According to r²SCAN, Ti₂IrPdSi₄ (Pm) (biaxial ε∥ = -1.5%, (001) plane) has a volume per atom of 14.4 Å3/atom. When unstrained LaSn3 (Pm-3m) is measured, the volume is 27.34 Å³/atom (diffraction). According to PET-MAD-S 1.6 (machine-learned potential), L12 LaSn3 (Pm-3m) (+0.75% uniaxial strain along [001]) has a volume per atom of 27.2 Å3/atom. When unstrained SnSe2 (1T layered hexagonal (trigonal), P-3m1) is measured, the band gap is 1.0 eV (optical absorption). At the PBE0 level, 1T-stannic selenide (P3̄m1) (biaxial ε∥ = -1.2%, (0001) plane) shows a computed band gap of 1.67 eV. At the LDA level, ordered Si₀.₅Ge₀.₂₅Sn₀.₂₅ (P3m1) (-1.5% [112̄0] uniaxial strain) shows a volume per atom of 23.3 Å3/atom. According to WC, Y₂InGaO₆ (R3) (pressure: 4 GPa) has an electron effective mass of 0.34 m₀. According to GGA-PBEsol, Ti₂CN (Cmmm) has a density of states N(E) averaged over approximately EF ± 0.4 eV of 0.311 states/eV per atom. According to GGA-PBE, ZrVC₂ (P4/mmm) has a volume per atom of 11.1 Å3/atom. Measurements on unstrained NiPS3 (monoclinic layered honeycomb, C2/m) find an ordered moment of 1.05 μB (for Ni, quoted from earlier experiment). According to PBE+D3(BJ), nickel hexathiohypodiphosphate (NiPS₃) (C2/m) (+1% [100] uniaxial strain) (remark: not the ground state) has a density of states N(E) averaged over approximately EF ± 0.2 eV of 0.288 states/eV per atom, an electron spin polarization in an energy window around EF of -1.88 %, a largest atomic spin magnetic moment of 1.189 μ_B, a strain energy of 0.663 meV/atom and a uniaxial tensile stress (negative in compression) of 1.297 GPa. According to GGA-PBEsol, SrCdF₄ (R3̄m) (pressure: 8 GPa) has an ε(0) of 6.6. At the LDA level, GeBiSbSe₄ (R3m) shows an enthalpy of formation of -0.08 eV/atom. At the r²SCAN level, InAlSn₄O₂ (P6̄m2) shows a Fermi-level density of states of 0.343 states/eV per atom. According to GGA-PBE, LuLaRu6Sn4 (P6/mmm) (at 3 GPa) has a net spin moment of 0.12 Bohr magnetons per atom. At the r²SCAN level, ordered Cd₀.₅Zn₀.₅Se (P4̄m2) shows a VRH shear modulus G of 21.21 GPa, an aggregate Young's modulus Y (VRH) of 56.72 GPa, a C11 of 91.91 GPa, a C12 of 30.69 GPa and a C13 of 49.82 GPa. According to GGA-PBEsol, AlB2-type niobium diboride (P6/mmm) (+2% strain along [0001], no Poisson relaxation) has a lowest zone-center optical phonon frequency (negative if imaginary) of 414.9 cm⁻¹. At the GGA-PBEsol level, Hf₂TiMoN₄ (P4mm) shows a density of states N(E) averaged over approximately EF ± 0.2 eV of 0.493 states/eV per atom. At the PET-OMat-S (machine-learned potential) level, Nb₃Co (Pm3̄n) shows a VRH shear modulus G of 82.62 GPa, an aggregate Young's modulus Y (VRH) of 215.3 GPa, a C11 of 372.2 GPa, a C12 of 87.05 GPa, a C44 of 56.40 GPa and a polycrystalline Poisson's ratio ν (Hill average) of 0.303. According to GGA-PBEsol, CaPtCdSn (Amm2) (-1.5% biaxial strain in the (010) plane) has a volume per atom of 21.5 Å3/atom. According to LDA, Pb₃C₂Ge (P3m1) has a density of states N(E) averaged over approximately EF ± 0.4 eV of 0.198 states/eV per atom. At the HSE06 level, a sheet of MoTe2 (remark: doubtful: this k-mesh is coarse for a metal) shows a work function φ of 4.56 eV. Experimentally, unstrained HgSe (F-43m) has a highest zone-centre phonon of 132 cm⁻¹ (far-infrared reflectivity). At the GGA-PBEsol level, zinc-blende mercury(II) selenide (biaxial ε∥ = -2.4%, (111) plane) (remark: without LO-TO splitting) shows a maximum zone-center phonon frequency (no LO-TO splitting) of 138 cm⁻¹. At the GGA-PBEsol level, Ti₂N₂O (I4/mmm) (remark: without LO-TO splitting) shows a maximum zone-center phonon frequency (no LO-TO splitting) of 773 cm⁻¹. In the lab, unstrained SiC (α, hexagonal, P63mc) shows a hole mass of 1 m_e. According to GFN1-xTB (tight binding), 15R-SiC (R3m) (-0.5% uniaxial strain along [0001]) has a hole effective mass (harmonic mean over directions) of 0.884 m₀, a strain energy of 0.370 meV/atom and a uniaxial tensile stress (negative in compression) of -2.127 GPa. According to GGA-PBE, Al₅InWO₁₂ (P1) (biaxial ε∥ = -0.5%, (001) plane) has an a-axis lattice constant of 5.629 Å, a lattice constant b of 5.764 Å, a unit-cell edge length c of 6.088 Å, a mass density of 5.510 g/cc, an average nearest-neighbour interatomic distance of 1.892 Å and a shortest Al–neighbor distance in the first coordination shell of 1.820 Å. At the GGA-PBEsol level, rock-salt hafnium(III) nitride (+2.4% biaxial (001) strain at constant perpendicular cell length) shows a density of states N(E) averaged over approximately EF ± 0.2 eV of 0.311 states/eV per atom, a mean carrier speed at the Fermi energy of 10.56 10⁵ m/s, a strain energy of 27.63 meV/atom and a mean in-plane stress σ∥ (positive = tensile) of 15.50 GPa. According to GGA-PBE, GdYO₂ (R3m) (+2% biaxial (0001) strain at constant perpendicular cell length) (remark: doubtful) has a density of states N(E) averaged over approximately EF ± 0.2 eV of 0.829 states/eV per atom and an electron spin polarization in an energy window around EF of 3.39 %. At the GGA-PBEsol level, GaBP₂ (P4̄m2) (fixed InBP₂ cell) (remark: doubtful: the gap is so narrow that the bands may be crossed or inverted) shows a computed direct gap Eg,dir of 0.969 eV. According to revTPSS, MnC2O6 (P21/c) (spins alternating (001) planes) has a largest atomic spin magnetic moment of 2.849 μ_B. At the HSE06@PBE level, MgGa₂GeN₄ (Pmm2) (biaxial ε∥ = +1%, (001) plane) shows a computed direct gap Eg,dir of 2.368 eV. At the GGA-PBEsol level, ordered Ge₀.₈Sn₀.₂Se (I4/mmm) shows an enthalpy of formation of -0.26 eV/atom. At the MACE-MPA-0 (machine-learned potential) level, GeSi₂C₃ (P6₃mc) (biaxial ε∥ = -2.4%, (112̄0) plane) shows a volume per atom of 10.7 Å3/atom. According to GGA-PBE, Ce₂BiO₂ (I4/mmm) (biaxial ε∥ = +3%, (100) plane) has a density of states N(E) averaged over approximately EF ± 0.2 eV of 2.421 states/eV per atom, an electron spin polarization in an energy window around EF of 91.09 % and a largest atomic spin magnetic moment of 0.591 μ_B. At the LDA level, Sn₃GeSi₂N₈ (Pm) (biaxial ε∥ = +2%, (100) plane) (remark: doubtful) shows a hole effective mass (harmonic mean over directions) of 1.672 m₀.